Simulation summary

## Rb2PtTe2 (space group Immm)
EV93 results
calculated band gap Eg: 1.2 eV

## Mo2VC2 (space group R-3m), on the lattice of Ta2VC2
PBEsol results
calculated band gap Eg: 0.0 eV

## SrAu3Zn2 (space group P6/mmm)
PBEsol results
calculated band gap Eg: 0.0 eV

## LaFClI (space group R3m), +1.5% biaxial strain in the (0001) plane
MGGAC results
calculated band gap Eg: 3.8 eV

## Ti2NbSi2 (space group P4/mbm), +1.5% uniaxial strain along [110]
HSE06 results
calculated band gap Eg: 0.0 eV

## PbGe3Si (space group Imm2), +3% uniaxial strain along [010], other dimensions held
HSE06 results
calculated band gap Eg: 0.0 eV

## MgIn2SnAs4 (space group I-42m), at 2 GPa
r2SCAN results
calculated band gap Eg: 0.8 eV

## NaSe (disodium diselenide) (space group C2/m), on the lattice of NaS
HSE06 results
calculated band gap Eg: 1.7 eV

## SrOCl (space group C2/m), on the lattice of CaOCl
r2SCAN+D3(BJ) results
calculated band gap Eg: 3.5 eV

## GaAlBAs3 (space group P3m1), at 10 GPa
HSE06 results
calculated band gap Eg: 1.2 eV

## MgZn3S2Se2 (space group R3m), +1% uniaxial strain along [0001]
r2SCAN results
calculated band gap Eg: 2.0 eV

## NiP (nickel monophosphide) (space group Cmcm), on the lattice of MoP
PBEsol+DMFT results
calculated band gap Eg: 0.0 eV

## Sn3C3Pb2 (space group R3m)
r2SCAN results
calculated band gap Eg: 0.0 eV

## CaNi4S2O6 (space group P-3m1)
HSE06 results
remark: doubtful
calculated band gap Eg: 0.3 eV

## MgHgTe2 (space group P-4m2), -1% biaxial strain in the (001) plane
LDA (VWN) results
calculated band gap Eg: 0.4 eV

## MgCd2Zn5S8 (space group P3m1), on the lattice of MgCd2Zn5Se8
r2SCAN results
calculated band gap Eg: 1.8 eV

## calcium titanate-type magnesium aluminium oxide, +2.25% uniaxial strain along [100], other dimensions held
HSE06 results
calculated band gap Eg: 6.9 eV

## RbAuS (space group P-6m2)
PBEsol results
calculated band gap Eg: 0.0 eV

## PtNi3 (space group R-3m)
SOGGA results
calculated band gap Eg: 0.0 eV

## LuSeF (space group P4/nmm)
HSE06 results
calculated band gap Eg: 2.0 eV

## CaZn3Ge (space group I4mm)
HSE06 results
calculated band gap Eg: 0.0 eV

## NiIn2 (space group P4/mmm)
HSE06 results
calculated band gap Eg: 0.0 eV

## InAl2BN4 (space group P-42m), +1% biaxial strain in the (001) plane
optB88-vdW results
calculated band gap Eg: 1.9 eV

## HgBe5S3Se3 (space group P3m1)
HSE06 results
calculated band gap Eg: 2.3 eV

## roquesite (copper indium disulfide)
HSE06 results
calculated band gap Eg: 1.2 eV
expt.: band gap 1.5 eV (chalcopyrite)

## RbBrCl2 (space group R-3m)
LDA results
calculated band gap Eg: 2.1 eV

## Na3InP2 (space group Ibam)
LDA results
calculated band gap Eg: 0.7 eV
expt.: Na3InP2 (P21/c): band gap 1.37 eV (powder, UV-Vis reflectance)

## LuBiO3 (space group R-3), at 8 GPa
HSE06 results
calculated band gap Eg: 3.6 eV

## Lu4C2SSe (space group P-6m2), on the lattice of Sc4C2SSe
HSE12 results
calculated band gap Eg: 0.0 eV

## MoAu6Zn (space group P4/mmm)
LDA results
calculated band gap Eg: 0.0 eV

## Rb2LiAlCl6 (space group Fm-3m)
r2SCAN results
calculated band gap Eg: 4.9 eV

## rhombohedral lanthanum aluminium oxide, +1.2% uniaxial strain along [1-100]
r2SCAN+SOC results
calculated band gap Eg: 4.1 eV
expt.: unstrained LaAlO3 (perovskite, R-3c): band gap 5.6 eV